Calculated properties

| Formula | Space group | Functional | Remark | Atomic volume [Å^3/atom] | expt. |
|---|---|---|---|---|---|
| P₂Se₅ | P2₁/c, no. 14 | RPBE | it relaxed far from the starting structure | 52.2 | volume 26.97 Å³/atom (295 K, diffraction) |
| Th3Si2 | P4/mbm | r2SCAN+D4 | - | 25.5 | volume 25.50 Å³/atom (diffraction) |